Calculated properties

| Crystal | Symmetry | Case | Functional | Remark | Result | measured |
|---|---|---|---|---|---|---|
| Zn7Co16Zr6 | Fm-3m, no. 225 | - | DFT (r2SCAN) | - | bulk elastic modulus 127 GPa | - |
| GaInS3 | P6_1, no. 169 | - | hybrid DFT (HSE06) | - | calculated Eg (direct) 3.22 eV; calculated SOC-corrected band gap 3.19 eV | band gap = 2.73 eV (imaging spectroscopic ellipsometry) |
| Fe13Ga3 | Amm2 | - | DFT (r2SCAN) | - | density 8.02 g/cm³; energy relative to the most stable decomposition products 15 meV/atom; atomization energy per atom 4.40 eV/atom; N(EF) 0.56 per eV per atom | - |
| Ca3In4Sn | I4/mcm | - | r²SCAN+rVV10 | - | formation energy per atom -0.46 eV/atom | - |
| MgGeP2 | I-42d | - | first-order quasi-harmonic phonons in HSE06 (with r²SCAN's k-mesh correction) | - | HSE06 maximum directional coefficient of thermal expansion at room temperature 6.6 ppm/°C | - |
| pyrite-type tin dioxide | Pa-3, no. 205 | - | DFT (r2SCAN) | - | formation energy per atom -1.77 eV/atom | SnO2 (tetragonal, P42/mnm): formation enthalpy = -580.7 kJ/mol (298 K) |
| BiInO2 | P63/mmc | - | DFT (r2SCAN) | - | net spin moment 0.00 μB/atom | - |
| Sr2W3O10 | C2/m | - | r²SCANh | - | average volume per atom 12.8 Å^3/atom | - |
| Co4Be3B | P4/mmm | (103) surface | DFT-PBEsol | - | surface energy 3.05 J/m2 | - |
| cubic perovskite thallium cadmium fluoride | - | - | hybrid DFT (HSE06) | - | calculated Eg (direct) 5.51 eV; calculated SOC-corrected band gap 5.27 eV | - |
| β-silver molybdate | - | - | a photodiode's simulation (drift-diffusion, with HSE06's gap and AMSET on r²SCAN's bands) | for evenly absorbed light, since the calculation absorbs none | PD bandwidth 0.22 GHz; saturation photocurrent density 47.8 A/cm² | - |
| AgPt4Np | F-43m, no. 216 | - | r²SCAN+rVV10 | - | largest site-resolved magnetic moment 3.25 μ_B; spontaneous magnetization 0.00 T; unsigned degree of spin polarisation at EF 0.00 %; ferromagnetic stabilization energy relative to the lowest competing magnetic order -15 meV per magnetic atom | - |
| Ni2Lu7Te2 | Imm2, no. 44 | - | r²SCAN+rVV10 | - | bulk elastic modulus 72 GPa | - |
| TlPd6Mn | I4mm, no. 107 | - | Meep, on r²SCAN | - | ER of the wire-grid polarizer (WGP) at 365 nm 24.8 dB; 365 nm transmittance as a wire-grid polarizer 66 % | - |
| MgGaTi(PO4)3 | R3c | - | r²SCAN+U | - | bulk elastic modulus 144 GPa | - |
| Al5Cu | Cmcm, no. 63 | - | DFT (r2SCAN) | - | bulk elastic modulus 97 GPa | - |
| Ti2MnMgO6 | R3, no. 146 | - | hybrid DFT (HSE06) | - | calculated Eg (direct) 3.40 eV | - |
| GaAu | Pnma, no. 62 | - | DFT (r2SCAN) | - | bulk elastic modulus 101 GPa | - |
| Te2O3F2 | P-1, no. 2 | - | BSE on r²SCAN | - | F K-edge linear dichroism 5.52 Mb; BSE core-exciton binding energy of the first F K-edge peak 2.2 eV | - |
| CaCuP | P63/mmc | wavelength: 827, thickness: 10 | DFT (r2SCAN) | only rough, in a semimetal | middle principal plasma frequency normalised by the highest 1 | - |
| (310)-oriented ScBiO4 surface | I4_1md, no. 109 | - | DFT (r2SCAN) | may be polar | surface energy 1.21 J/m2 | - |
| ordered Mg0.2Zn0.8S | I-4, no. 82 | - | r²SCAN+rVV10 | - | bulk elastic modulus 77 GPa | - |
| Mn2Ca3O7 | Cmc2_1, no. 36 | temperature: 300, grain: 50, mass of: Ca, mass: 87.6 | Boltzmann equation in the hybrid HSE06, with Ca's mass set to 87.6 | - | phonon ⟨Γ/ω⟩ at room temperature (HSE06, BTE, modified mass for one element) 2.82 %; off-diagonal share of the phonon thermal conductivity at room temperature in an HSE06 BTE calculation with the mass of one atomic species changed 15.63 %; four-phonon scattering fraction for heat-carrying phonons at room temperature (BTE, HSE06, one element's mass changed) 9.3 %; κL-weighted median phonon MFP at room temperature (HSE06 BTE, one element's atomic mass modified) 40.0 nm | - |
| (100)-oriented Pb2B2O5 surface | P2_1/c, no. 14 | - | r²SCAN+rVV10 | - | ionization potential (IP) 5.29 eV | - |